MgLa2SnO6 [R-3], +1.6% uniaxial strain along [0001] / DFT-PBEsol (remark: without LO-TO splitting) / maximum zone-center phonon frequency (no LO-TO splitting): 658 cm-1; vs experiment: unstrained MgLa2SnO6 (P21/c): highest zone-centre phonon = 668.6 cm⁻¹ (powder, Raman)
trigonal KMgBiCl6 (potassium magnesium bismuth chloride) [P312] / PET-MAD-S 1.6 (machine-learned potential) (remark: without LO-TO splitting) / maximum zone-center phonon frequency (no LO-TO splitting): 279 cm-1
cubic aluminum nitride [F-43m], -3% uniaxial strain along [110] / DFT-r2SCAN (remark: without LO-TO splitting) / maximum zone-center phonon frequency (no LO-TO splitting): 690 cm-1; vs experiment: AlN (F-43m): highest zone-centre phonon = 646 cm⁻¹ (film, infrared spectroscopic ellipsometry)
Cd3In2GaP3Se3 [Cm], -0.8% biaxial strain in the (010) plane / PET-OMat-S (machine-learned potential) (remark: without LO-TO splitting) / maximum zone-center phonon frequency (no LO-TO splitting): 327 cm-1